Computed values

PdAuSn2 in P-3m1 / DFT-PBE / density of states within about 0.2 eV of the Fermi level 0.379 states/eV per atom / mean Fermi velocity 8.956 10⁵ m/s
half-Heusler HfPtGe in F-43m / PET-OMat-S+D3(BJ) (machine-learned potential) / longitudinal speed of sound in a polycrystal 4.396 km/s / transverse speed of sound in a polycrystal 2.150 km/s / elastic Debye temperature 268.9 K
tetragonal CsPbBr$_{2}$Cl in P4/mmm / DFT-r2SCAN / calculated smallest direct gap 2.096 eV; vs expt.: CsPbBr2Cl (alloy, Pnma): band gap = 2.59 eV
rhombohedral Co$_{3}$PtGeSi$_{3}$ in R3, biaxial ε$_{∥}$ = -1.2%, (0001) plane / PET-MAD-S 1.6 (machine-learned potential) / volume 11.7 Å³/atom
GeBi$_{2}$Te$_{4}$, two-dimensional (2D) nanosheet, +2% uniaxial strain along the shortest lattice vector, other dimensions fixed / DFT-PBEsol / calculated band gap 0.15 eV
monoclinic SnGe$_{3}$ in Cm, +4.5% [001]/[100] shear strain / DFT-PBEsol / mean distance to the nearest neighbour 2.501 Å / shortest distance from Ge to its first shell of neighbours 2.459 Å / longest distance from Ge to its first shell of neighbours 2.649 Å
calcite CaCO3 in R-3c, at 6 GPa / RPBE / volume 12.2 Å³/atom; vs expt.: CaCO3 (R-3c) at ambient pressure: volume = 12.27 Å³/atom (diffraction)
trigonal Al$_{2}$NP in P3m1 / DFT-PBEsol (remark: doubtful: it includes the strain energy of another functional's geometry) / energy of formation -0.77 eV/atom
cubic strontium titanium oxide in Pm-3m, uniaxially strained by +1% along [110] / DFT-PBEsol / calculated band gap 1.77 eV; vs expt.: SrTiO3 (Pm-3m): band gap = 3.26 eV (an indirect gap, at a low temperature, by optical absorption, on a single crystal)
monoclinic HfZr$_{2}$CN$_{2}$ in C2/c / PET-OMAD-S (machine-learned potential) / shear modulus (Hill average) 151.1 GPa / Young's modulus (Hill average) 373.4 GPa / highest zone-centre vibration of the computed cell 624.4 cm⁻¹ / energy relative to the Imm2 order -1.050 meV/atom
monoclinic CdZnCl$_{4}$ in C2/m, +3% [010]/[001] shear strain / PBE+D3(BJ) / mean distance to the nearest neighbour 2.497 Å / shortest distance from Cd to its first shell of neighbours 2.602 Å / longest distance from Cd to its first shell of neighbours 2.652 Å
hcp Y in P63/mmc, -0.75% uniaxial strain along [11-20] / r2SCAN+rVV10 / volume 33.0 Å³/atom; vs expt.: unstrained Y (P63/mmc): volume = 33.79 Å³/atom (diffraction)